First-principles data

formula; symmetry; case; method; cell volume per atom [Å3/atom]; observed
triclinic C₃H₆N₈; P1̄, triclinic; at 0.5 GPa; r2SCAN+D3(BJ); 8.1; C3H6N8 (P-1) at ambient pressure: volume 8.57 Å³/atom (150 K, diffraction)